According to HSE06+D3(BJ), LiHgI3 [C2/m] has a calculated band gap of 2.60 eV.
According to GW (G0W0@HSE06), CaAg2GeS4 [I222] (uniaxially strained by -0.75% along [100]) has a calculated band gap of 1.69 eV.
According to r2SCAN, MoTa2W3 [P2/m] has a calculated band gap of 0.00 eV.
At the HSE06+D3(BJ) level, AlIn3Se8 [Cm] shows a calculated band gap of 1.05 eV.
According to HSE06, ZrRhBi [F-43m] has a calculated band gap of 1.35 eV.
At the DD-RSH-CAM level, La4Ti3O12 [R-3] (+1.5% biaxial strain parallel to (0001)) shows a calculated band gap of 5.48 eV. As measured, unstrained La4Ti3O12 (R-3) has a band gap of 3.95 eV (powder, diffuse reflectance onset).
At the evGW@r2SCAN level, BaMnWO6 [P312] shows a calculated band gap of 4.59 eV.
According to optB86b-vdW, AlBNP [Pmm2] (+2.4% uniaxial strain along [001]) has a calculated band gap of 0.00 eV.
At the AM05 level, CsKScBiTe4 [P2/m] shows a calculated band gap of 1.44 eV.
At the r2SCANh level, Fr2Ga2Sb2O [C2/m] shows a calculated band gap of 0.95 eV.
According to HSEsol, Ru2Co2PtNi [P4/mmm] has a calculated band gap of 0.00 eV.
At the evGW@r2SCAN level, RhPSe [P2_13] shows a calculated band gap of 1.67 eV.
At the HSE06 level, Zn4SnS3Se2 [Imm2] shows a calculated band gap of 0.00 eV.
According to r2SCAN, CaMgF4 [I4_1/a] has a calculated band gap of 7.93 eV.
According to LDA, ZnGa2GeN4 [I-42m] has a calculated band gap of 1.73 eV. Experiment gives ZnGa2GeN4 (alloy, P63mc) a band gap of 3.02 eV.
At the TPSSh level, ZnCd2Te3 [P3m1] shows a calculated band gap of 1.46 eV.